DFT results

Within GGA-PBEsol, cesium copper bismuth chloride (CsCu2BiCl6) (R-3, no. 148) is found to have a bulk modulus of 15 GPa.
Within HSE, ordered RbNa0.5Li0.5S (P-4m2, no. 115) (lattice parameters set to K2NaLiS2 values) is found to have a calculated smallest direct gap of 4.230 eV.
PtSeSO8 (Cm) (+1.6% biaxial strain in the (010) plane, other dimensions held) was studied in HISS, where its calculated smallest direct gap equals 4.616 eV.
Within rev-vdW-DF2, Br4NbOTl (C2, no. 5) is found to have a calculated band gap of 1.02 eV.
Zn3Ir intermetallic (I4/mmm, no. 139) was studied in HSEsol, where its lowest optical phonon at the zone centre (negative if imaginary) equals 102.1 cm⁻¹.
SSeSi (C2/m, no. 12) was studied in r²SCAN+D3(BJ), where its lowest optical phonon at the zone centre (negative if imaginary) equals 61.23 cm⁻¹.
Within HISS+SOC, AsTe2Y3 (P-3m1, no. 164) (+1.5% (0001) biaxial strain) is found to have a volume of 27.8 Å³/atom.
Within r²SCAN, Sc4InSnC2 (P-6m2) is found to have a calculated band gap of 0.00 eV.
Rb2AsCl5 (I4mm) was studied in r²SCAN+D4, where its lowest optical phonon at the zone centre (negative if imaginary) equals 38.81 cm⁻¹, its mean electronic relative permittivity equals 2.887, its long-wavelength refractive index (mean over directions) equals 1.699 and its birefringence (extraordinary less ordinary index) equals -0.160.
Within HISS, La2RhPd intermetallic (Amm2, no. 38) is found to have a volume of 24.8 Å³/atom.
Within r²SCAN, AgY2Sc intermetallic (P4/mmm, no. 123) is found to have a calculated band gap of 0.00 eV.
Cd2GeSiAs4 (I-4) was studied in HSE, where its calculated band gap equals 0.96 eV.
Within GAM, ordered Hf0.5Ti0.5S2 (Pmn2_1, no. 31) is found to have a hole mass (harmonic mean over directions) of 1.068 m_e.
As2In4NP (R3m, no. 160) was studied in r²SCAN, where its lowest optical phonon at the zone centre (negative if imaginary) equals 35.16 cm⁻¹.
Cd4Hg2SeTe5 (P3m1, no. 156) was studied in MACE-MPA-0 (machine-learned potential), where its elastic constant C44 equals 10.18 GPa, its Poisson's ratio (Hill average) equals 0.340, its longitudinal speed of sound in a polycrystal equals 2.875 km/s, its transverse speed of sound in a polycrystal equals 1.415 km/s and its elastic Debye temperature equals 143.4 K.
BaAg2Sn2 intermetallic (I4/mmm, no. 139) (-0.75% (100) biaxial strain) was studied in GGA-PBEsol, where its volume equals 25.7 Å³/atom. Experimentally, unstrained BaAg2Sn2 (I4/mmm) has a volume of 26.26 Å³/atom (diffraction).
BN (F-43m, no. 216) (+2% uniaxial strain parallel to [001]) was studied in ωB97X, where its calculated smallest direct gap equals 15.66 eV. When BN (hexagonal layered, P63/mmc) is measured, the smallest direct gap is 6.36 eV (film, 300 K, photocurrent excitation spectroscopy).
Within HSE, La2PtNiZn4 intermetallic (Amm2, no. 38) (lattice parameters set to La2PtAuZn4 values) is found to have a density of states within about 0.2 eV of the Fermi level of 0.464 states/eV per atom.
Within HSE, MgPt2In (Cmcm) is found to have a volume of 16.6 Å³/atom.
Co2NiIn2 (R3m) was studied in GGA-PBEsol, where its density of states within about 0.2 eV of the Fermi level equals 1.175 states/eV per atom, its spin polarisation near the Fermi level equals -63.75 % and its largest spin moment on one atom equals 1.509 μB.
LaIn2BiTe3S (Pm) was studied in r²SCAN+SOC (remark: doubtful: the cell and its end members may not have kept one structure), where its energy of mixing from LaIn2BiTe4 and LaIn2BiS4 in the P2/m structure equals 18.23 meV/atom.
hafnium vanadium carbide (Hf3VC4) (I4/mmm, no. 139) was studied in BEEF-vdW, where its energy of formation equals -0.76 eV/atom.
Within r²SCAN, LiScAlBiO6 (R3) (+3% uniaxial strain along [1-100], other dimensions held) is found to have an energy relative to the unstrained cell of 7.326 meV/atom and a uniaxial stress, positive in tension of 6.946 GPa.
ordered In0.8Ga0.2As0.2Sb0.8 (Imm2, no. 44) (-2.4% (001) biaxial strain) was studied in HSE, where its calculated smallest direct gap equals 0.230 eV.
Within HSE06+D3(BJ), hafnium tin selenide (HfSnSe4) (C2/m, no. 12) is found to have an energy of formation of -0.93 eV/atom.
Within GFN1-xTB (tight binding), 10H-CSi (P3m1, no. 156) (+0.5% uniaxial strain parallel to [0001]) is found to have a volume of 11.3 Å³/atom. When unstrained CSi (P3m1) is measured, the volume is 10.34 Å³/atom (diffraction).
Nb3W intermetallic (Fm-3m, no. 225) was studied in PET-MAD-S 1.6 (machine-learned potential) (remark: without LO-TO splitting), where its top optical phonon equals 194 cm-1.
Within TASK, ordered NaTlSe2.5S0.5 (Cm, no. 8) is found to have a hole mass (harmonic mean over directions) of 0.692 m_e.
Mg3ZnGe8 (R-3m) was studied in MACE-MPA-0 (machine-learned potential), where its elastic constant C44 equals 13.12 GPa, its Poisson's ratio (Hill average) equals 0.363, its longitudinal speed of sound in a polycrystal equals 3.952 km/s, its transverse speed of sound in a polycrystal equals 1.831 km/s and its elastic Debye temperature equals 222.8 K.
ordered In0.75Ga0.25P0.75As0.25 (R3m, no. 160) was studied in GFN1-xTB (tight binding), where its volume equals 25.6 Å³/atom.
Ca4AsP11 (P1) (+2% biaxial strain in the (100) plane) was studied in QSGW, where its calculated smallest direct gap equals 2.192 eV.
yttrium palladium phosphide (YPdP) (P6_3/mmc, no. 194) (+3% (0001) biaxial strain) was studied in vdW-DF2 (remark: without LO-TO splitting), where its top optical phonon equals 220 cm-1.